## TaV3CN (Imm2, no. 44), using the TaMo3CN cell parameters
AM05 results
theoretical band gap Eg: 0.00 eV

## K2CdSiS3Te (Cm, no. 8)
r²SCAN results
theoretical band gap Eg: 1.64 eV

## 4H-ZnS (P63mc), +2.4% uniaxial strain along [11-20], other dimensions held
AM05 results
theoretical band gap Eg: 2.08 eV
observed: unstrained ZnS (4H, P63mc): band gap = 3.85 eV

## ordered Ga0.25Al0.75N (P-43m, no. 215), +1.5% biaxial strain parallel to (001)
RS-DDH results
theoretical band gap Eg: 4.83 eV
observed: Ga0.25Al0.75N (alloy, wurtzite, P63mc): band gap = 5.25 eV (film, 300 K, deep-UV photoluminescence)

## GeSi5 (Cmc21, no. 36)
r²SCAN results
theoretical band gap Eg: 0.63 eV

## Pt3Se4Te2 (P3m1, no. 156), under uniaxial strain of -0.8% in the [11-20] direction
rVV10 results
theoretical band gap Eg: 0.00 eV

## Co3GaAl2 (P4/mmm)
WC results
theoretical band gap Eg: 0.00 eV

## Cu3VO3Te (R3m, no. 160)
HSE results
theoretical band gap Eg: 2.64 eV

## MgBr2 (R-3m)
TM results
theoretical band gap Eg: 4.74 eV
observed: MgBr2 (P-3m1): band gap = 8.2 eV

## Rh2O3(II)-type Al2O3
HSE results
theoretical band gap Eg: 7.57 eV
observed: Al2O3 (R-3c): band gap = 8.8 eV

## TaPd2Pt (P4/mmm, no. 123), using the VPd2Pt cell parameters
HSE results
theoretical band gap Eg: 0.00 eV

## orthorhombic OsB2, -2% biaxial strain parallel to (001)
r²SCAN results
theoretical band gap Eg: 0.00 eV
observed: unstrained OsB2 (Pmmn): band gap = 0 eV (a metal, no gap)

## Ba4Hf3O10 (I4/mmm, no. 139), pressurized to 2 GPa
HSE results
theoretical band gap Eg: 5.21 eV

## ordered Hf0.5Zr1.5Pd (P4mm, no. 99), pressurized to 8 GPa
HSE results
theoretical band gap Eg: 0.00 eV

## HgGa4As4S (R3m, no. 160)
HISS results
theoretical band gap Eg: 1.57 eV

## ScNb3Zr2 (P-62m, no. 189), using the ScHf3Zr2 cell parameters
MS-B86bl results
theoretical band gap Eg: 0.00 eV